GaHf2N (No. 166) / DFT-HSE06 (remark: doubtful: it includes the strain energy of another functional's geometry) / energy of formation: -1.12 eV/atom
Al2ZnBa2 (No. 71), (010) facet, 6.8-Å-thick slab / HISS+SOC (remark: doubtful) / density of states within about 0.2 eV of the Fermi level: 0.713 states/eV per atom
NiPtO2, (11-20)-oriented film, thickness t ≈ 7 Å (ordered-cell indices), Cr substitution at the outermost Ni sites / PBEsol+DMFT / largest lasting moment of a d shell in the paramagnet: 2.852 μB / largest instantaneous moment of a d shell: 3.029 μB
BeCu2Cl4 (I-42m) / DFT-r2SCAN / hole mass (harmonic mean over directions): 2.321 m_e / shear modulus (Hill average): 11.84 GPa / Young's modulus (Hill average): 31.71 GPa / elastic constant C11: 41.46 GPa / elastic constant C12: 21.54 GPa / elastic constant C13: 32.05 GPa
In2CoO4 (No. 227) / optB88-vdW / largest spin moment on one atom: 2.614 μB
Zn4Sc3Si2 (No. 189), (10-10) facet, 22.2-Å-thick slab / HISS / density of states within about 0.2 eV of the Fermi level: 0.257 states/eV per atom
SiO2 (Cmc21) / DFT-r2SCAN / energy of formation: -3.01 eV/atom; vs observed: SiO2 (phase not stated): formation enthalpy -910.9 kJ/mol (298 K)
SrPdBi2O6 (R3) / DFT-r2SCAN / lattice constant a: 5.917 Å / lattice constant c: 14.81 Å
ordered RuGe0.5Si0.5 (No. 225), neutral antisite germanium on the ruthenium sublattice, 32-atom supercell, referenced to the pure elements / DFT-PBEsol / defect formation energy: 4.03 eV
Hf3WAl8 (Cm), neutral Hf vacancy (next to 12 Al and 4 Hf), 36-atom cell, from the pure elements / DFT-HSE06 (remark: doubtful: it includes the strain energy of another functional's geometry) / defect formation energy: 3.22 eV
InFrO2 (No. 122) / DFT-HSE06 / energy of formation: -1.43 eV/atom
NiZn3Mg4O8 (No. 156) / DFT-PBEsol / net moment: 0.13 μB/atom
Ni6Fe5Si (No. 12), neutral nickel monovacancy (next to 7 Fe, 4 Ni and 1 Si), 24 atoms per supercell / DFT-PBEsol / mean outward shift of the defect site's first shell of neighbours: -0.026 Å / largest shift of a host atom: 0.080 Å
CdV2Cl6 (No. 12), nanosheet, thickness of 2 layers / DFT-r2SCAN (remark: not the ground state) / electron affinity: 3.20 eV
Ir (R-3m), (10-11) surface, 11.7 Å film / DFT-r2SCAN / surface energy: 2.63 J/m2
InB3P2As2 (Amm2), neutral As vacancy, 72-atom cell, from the pure elements / r2SCAN+D3(BJ)-ATM+SOC (remark: doubtful: it includes the strain energy of another functional's geometry) / defect formation energy: -0.26 eV
Pb2SeTe (Pmmn), (100) surface, 13.3 Å film / DFT-HSE06 / calculated smallest direct gap: 1.132 eV; vs observed: bulk PbSe0.5Te0.5 (alloy, Fm-3m): band gap 0.3 eV (300 K, optical gap)
BaSrBi2Cu2S6 (Amm2) / MS2 (remark: doubtful: it includes the strain energy of another functional's geometry) / energy of formation: -0.96 eV/atom
Y3Ag2Al (P-3m1) / DFT-HSE06 / density of states within about 0.2 eV of the Fermi level: 0.576 states/eV per atom
Ta2CN (No. 156), (11-20) facet, 6.5-Å-thick slab / DFT (LDA) / work function: 4.08 eV
Ni2YLa2B2N3 (No. 139), nitrogen-site oxygen (next to 1 B), substitution level 1/15 / DFT (LDA) / density of states within about 0.4 eV of the Fermi level: 0.400 states/eV per atom
MoTa2Ti6 (No. 147), (0001) facet, 11.2-Å-thick slab / DFT-HSE06 / work function: 3.44 eV
AlCo4W (No. 164), (10-10) facet, 4.0-Å-thick slab / MACE-MPA-0 (machine-learned potential) / surface energy: 2.27 J/m2
Cd3ZnO4 (Cmmm), neutral Zn vacancy, 32-atom cell / DFT-r2SCAN / mean outward shift of the defect site's first shell of neighbours: 0.251 Å / largest shift of a host atom: 0.360 Å